Calculated properties

| Crystal | Space group | System | observed | Functional | Cell volume per atom [A^3/atom] |
|---|---|---|---|---|---|
| NaFeO$_2$ | C2/m, No. 12 | under uniaxial strain of +2% in the [001] direction | unstrained NaFeO2 (Pna21): volume 13.60 Å³/atom (diffraction) | PET-OMat-S (machine-learned potential) | 11.1 |